First-principles data

At the r2SCAN+rVV10 level, CsCu2In9 [P6/mmm] shows a ΔHf of -0.09 eV/atom. According to r2SCAN, V8Ga [I4/mmm] has a D_calc of 6.50 g/cc, a decomposition energy (negative if stable) of 34 meV atom⁻¹, a crystal binding energy relative to isolated atoms of 4.56 eV/atom and an electronic DOS g(EF) of 0.98 per eV per atom. At the r2SCAN+rVV10 level, In32SiP31 [P-43m] shows a shear modulus G of 29 GPa and a Young's modulus of 77 GPa. According to r2SCAN, TiVGaC [P6_3mc] has a ΔHf of -0.72 eV/atom. According to r2SCAN, BeHgGe2P4 [I-4] has a calculated band gap of 1.14 eV. According to r2SCAN, CoPd3Si8 [Pm-3m] has a mean atomic volume of 15.0 Å3/atom. According to r2SCAN, Lu24Cu7FeO48 [P-1] has a ΔHf of -3.07 eV/atom. At the r2SCAN level, kutnahorite (CaMn(CO3)2) shows a K0 of 96 GPa. At the r2SCAN level, Tb3Co2Ge4 [C2/m] shows a mean atomic volume of 19.6 Å3/atom. According to r2SCAN+rVV10, LaIn5 [Immm] has a D_calc of 7.53 g/cc, a decomposition energy (negative if stable) of 13 meV atom⁻¹, a crystal binding energy relative to isolated atoms of 3.31 eV/atom and an electronic DOS g(EF) of 0.45 per eV per atom. At the r2SCAN level, LaPd3Pt2 (2 2 1) [Cmmm] shows an E_vac − EF of 4.09 eV. In the lab, Ta5Si3 (I4/mcm) shows a band gap of 0 eV (metallic, no gap). At the PBEsol level, tetragonal Ta5Si3 shows a calculated band gap of 0.00 eV. At the r2SCAN level, Li2Ga2GeS6 (1 1 0) [Fdd2] shows a surface energy of 0.64 J m⁻². At the r2SCAN level, SrCaSi [Pnma] (remark: no self-trapped carrier was found) shows an electron self-trapping energy of 0.00 eV and an EST (electron localised on a metal or metalloid) of 0.00 eV. According to r2SCAN, the (221) surface of Ru2MoAl [Fm-3m] has an E_vac − EF of 4.52 eV. At the r2SCAN level, Na2MgGeO4 [I-4] shows a ΔHf of -2.20 eV/atom. At the an optimally tuned hybrid with spin-orbit coupling level, Cs3W2N5 [I4_1] shows a calculated band gap of 3.18 eV. At the DD-RSH-CAM with spin-orbit coupling level, ZnAlON [Pmc21] shows a calculated band gap of 4.47 eV. At the r2SCAN+rVV10 level, CaPtCu [Imma] shows a D_calc of 9.60 g/cc, a decomposition energy (negative if stable) of -18 meV atom⁻¹, a crystal binding energy relative to isolated atoms of 4.83 eV/atom and an electronic DOS g(EF) of 0.26 per eV per atom. According to r2SCAN+rVV10, the (101) surface of NaInCl4 [Pbcn] has a surface energy of 0.25 J m⁻². At the r2SCAN level, ordered ZrI1.5Br0.5 (0 1 2) [Pmn2_1] (remark: perhaps lowered by a distortion) shows a surface energy of 0.16 J m⁻². At the r2SCANh level, Al2GeTe [I-42d] shows a ΔHf of -0.29 eV/atom. At the r2SCAN+rVV10 level, Nd2SiS [I41/amd] (remark: 4f levels left out) shows a calculated band gap of 0.00 eV. According to r2SCAN+U, scaled to measurement, double perovskite Ba2CaTeO6 has an Eem(Mn²⁺) from r²SCAN+U of 2.32 eV. At the r2SCAN level, Zr6Ir7Ga16 (1 0 0) [Fm-3m] shows a surface energy of 1.64 J m⁻². According to r2SCAN, chalcopyrite LiInTe2 (1 1 0) has a VBM depth below vacuum of 5.85 eV. At the HSE06 level, La15ScGa16O48 [R32] shows a calculated band gap with SOC of 5.46 eV, a D_calc of 7.13 g/cc and a decomposition energy (negative if stable) of 46 meV atom⁻¹. At the r2SCAN level, Sc4CoNi2 [R-3m] shows a site magnetic moment (max.) of 0.98 μ_B, a saturation magnetisation μ_0M_s of 0.00 T, a magnitude of the spin polarisation P at the Fermi energy of 0.00 % and a FM stabilisation energy against the most favourable competing order of -5 meV per magnetic atom. According to r2SCAN, ordered Au2Te0.0625S0.9375 (2 1 1) [P-43m] (remark: may be polar) has a surface energy of 0.55 J m⁻². At the r2SCAN level, Ti3InB [Pm-3m] shows a shear modulus G of 101 GPa and a Young's modulus of 241 GPa. Measurements on Hg2TeO5 (Pna21) find a volume of 13.42 Å³/atom (diffraction). At the r2SCAN level, Hg2TeO5 [C2/c] shows a mean atomic volume of 13.4 Å3/atom. At the r2SCAN+rVV10 level, Pb4SeBr6 [Cm] shows a net spin moment of 0.00 Bohr magnetons per atom.